Formula; Space group; System; Theory; Calculated lowest direct bandgap [eV]; observed
Zn2SSe; P3m1; (11-20) surface plane, 9.6 Å film; DFT (LDA); 2.179; -
h-MgO; P6_3/mmc; -; DFT-HSE06; 4.869; "MgO (Fm-3m): band gap 7.67 eV (ground-state structure, not zinc-blende; at Γ)"
AlGaSc2N4; P3m1; (11-20) surface plane, 5.0 Å film; DFT-PBE; 1.769; -
ZrGeO4; I4_1/a; (001) surface plane, 5.3 Å film; PBE+rVV10L; 3.787; -
WSSe; R3m; -; HSE06@PBE; 2.337; WSSe (alloy, P63/mmc): optical gap 1.77 eV (1 layer, micro-photoluminescence peak)
SnSi3; R3m; (11-20) surface plane, 4.0 Å film, hydrogen-capped; HSE06@PBE; 2.721; -
BAs; P63/mmc; sheet, 2 layers; DFT-HSE06; 0.650; bulk BAs (zinc blende, F-43m): smallest direct gap 4.12 eV (300 K, spectroscopic ellipsometry)
SrSO3; P21/m; (010) surface, 7.9 Å film; vdW-DF2; 3.772; -